First-principles data

We ran HSE06 hybrid DFT on AlSbO3 (Pcca, no. 54) and found that its theoretical Eg^dir is 3.12 eV, its theoretical band-gap energy (incl. SOC) is 3.11 eV, its ρ_calc is 5.11 g/cm3 and its ΔE vs. competing phases is 113 meV per atom.
We ran HSE06 hybrid DFT on BiYO4 (P2/c, no. 13) and found that its theoretical Eg^dir is 2.22 eV.
When BaLaCuS3 (Pnma) is calculated with HSE06 hybrid DFT, the theoretical Eg^dir is 1.97 eV, the ρ_calc is 5.08 g/cm3 and the ΔE vs. competing phases is -47 meV per atom.
We ran r2SCAN meta-GGA on magnesium orthogermanate (Fd-3m, no. 227) (no spin) and found that its theoretical Eg^dir is 4.13 eV. In experiments on Mg2GeO4 (spinel, Fd-3m), the optical gap is 5.1 eV (film, spectroscopic ellipsometry).
When Y2SiI2 (R-3m, no. 166) is calculated with HSE06 hybrid DFT, the theoretical Eg^dir is 0.92 eV.
When Ac3AlS6 (Cmc21) is calculated with HSE06 hybrid DFT, the theoretical Eg^dir is 3.35 eV.
When AlZnSbTe (R3m, no. 160) is calculated with HSE06 hybrid DFT, the theoretical Eg^dir is 2.01 eV.
We ran HSE06 hybrid DFT on YAlCO (R-3m) and found that its theoretical Eg^dir is 1.97 eV, its ρ_calc is 4.50 g/cm3 and its ΔE vs. competing phases is 22 meV per atom.
We ran HSE06 hybrid DFT on Pr2PbS4 (I-42d, no. 122) (remark: 4f levels left out) and found that its theoretical Eg^dir is 2.96 eV.
When zinc blende cadmium telluride is calculated with HSE06 hybrid DFT, the theoretical Eg^dir is 1.49 eV, the ρ_calc is 5.61 g/cm3 and the ΔE vs. competing phases is -357 meV per atom. In the lab, it shows a band gap of 1.51 eV (single crystal, 300 K, optical absorption) and a density of 5.854 g/cm³ (zincblende).
We ran r2SCAN+U on Fe4NiLi3O8 (C2/m, no. 12) and found that its theoretical Eg^dir is 1.09 eV.
When CePbBa2O6 (P21/c, no. 14) is calculated with HSE06 hybrid DFT, the theoretical Eg^dir is 3.74 eV.